{"formula": "trigonal In₅AlN₆", "sg": "No. 157", "xc": "GFN1-xTB (tight binding)", "G_VRH [GPa]": 31.50, "E_VRH [GPa]": 83.46, "elastic stiffness constant C11 [GPa]": 125.4, "elastic stiffness constant C12 [GPa]": 58.34, "elastic stiffness constant C13 [GPa]": 52.26, "elastic stiffness constant C33 [GPa]": 138.2}
{"formula": "hexagonal InGaO3", "sg": "P63/mmc", "expt.": "a = 3.31, c = 12.039 Å (database record of J. Inorg. Nucl. Chem. 30)", "xc": "DFT-PBEsol", "unit-cell parameter a [angstrom]": 3.329, "c-axis lattice parameter [angstrom]": 12.06, "volumetric mass density [g/cm3]": 6.672, "average distance from each atom to its closest neighbor [angstrom]": 1.992, "shortest bond length from O to its first coordination sphere [angstrom]": 1.922, "longest O bond length in the first coordination shell [angstrom]": 2.192}
{"formula": "γ-germanium nitride", "xc": "GLLB-SC", "average electron effective mass [mₑ]": 0.18}
{"formula": "beta-mercury sulfide", "sg": "No. 216", "expt.": "volume 25.05 Å³/atom (diffraction)", "xc": "DFT (LDA)", "V/N [Å³ per atom]": 24.8}
{"formula": "trigonal Al₆PN₅", "sg": "No. 157", "xc": "DFT-PBEsol", "low-frequency dielectric constant": 10.9}
{"formula": "tetragonal ordered Al₀.₇₅In₀.₂₅", "sg": "No. 139", "case": "-2% isotropic strain within the (001) plane", "xc": "DFT-PBEsol", "remark": "doubtful", "mean carrier speed at the Fermi energy [10⁵ m/s]": 14.83}
{"formula": "beta-cristobalite silica", "sg": "No. 227", "case": "+2.4% uniaxial strain parallel to [001]", "xc": "DFT-PBE", "remark": "doubtful", "harmonic average of the effective mass of holes over crystal directions [mₑ]": 1.397}
{"formula": "monoclinic In₂GaTe₂S₂", "sg": "No. 6", "case": "+1% uniaxial strain parallel to [100]", "xc": "DFT (r2SCAN)", "electronic DOS in a window of about ±0.4 eV centered on the Fermi energy [states/eV per atom]": 0.249}
{"formula": "trigonal BaSb₂O₆ (barium antimonate)", "sg": "No. 162", "case": "+2.4% isotropic strain within the (0001) plane", "xc": "DFT-PBEsol", "remark": "without LO-TO splitting", "maximum zone-center phonon frequency (no LO-TO splitting) [cm^-1]": 629}
{"formula": "orthorhombic W₂CoB₂", "sg": "No. 71", "case": "uniaxial strain ∥ [100]: +1%, transverse dimensions constant", "xc": "DFT-PBEsol", "theoretical bandgap energy [eV]": 0.00}
{"formula": "Mg3CdTe4", "sg": "P-43m", "case": "+3.38% shear strain between [001] and [110]", "xc": "PET-OMat-S (machine-learned potential)", "strain energy [meV per atom]": 2.008, "τ [GPa]": 0.563}
{"formula": "BaPbSn2O6", "sg": "Pm", "xc": "DFT-PBEsol", "V/N [Å³ per atom]": 14.0}
{"formula": "GeSi2C2Sn", "sg": "Imm2", "case": "+0.75% biaxial strain in the (010) plane", "xc": "DFT (LDA)", "V/N [Å³ per atom]": 14.7}
{"formula": "orthorhombic Co₂BiAsO₆", "sg": "No. 63", "xc": "PBE+U", "V/N [Å³ per atom]": 13.7}
{"formula": "trigonal ordered Sn₀.₂Si₀.₈C", "sg": "No. 156", "xc": "MACE-MPA-0 (machine-learned potential)", "enthalpy of formation [eV atom⁻¹]": 0.02}
{"formula": "cubic LuGa₃", "sg": "No. 221", "expt.": "Debye temperature 187 K (AuCu3 type, single crystal, Bloch-Grüneisen fit to resistivity)", "xc": "DFT-PBEsol", "elastic stiffness constant C44 [GPa]": 45.88, "Poisson's ratio from the Hill-averaged bulk and shear moduli": 0.257, "polycrystalline longitudinal elastic wave velocity v_l [km s⁻¹]": 3.925, "transverse elastic wave velocity in the polycrystal [km s⁻¹]": 2.243, "Debye characteristic temperature from elastic data [K]": 284.8}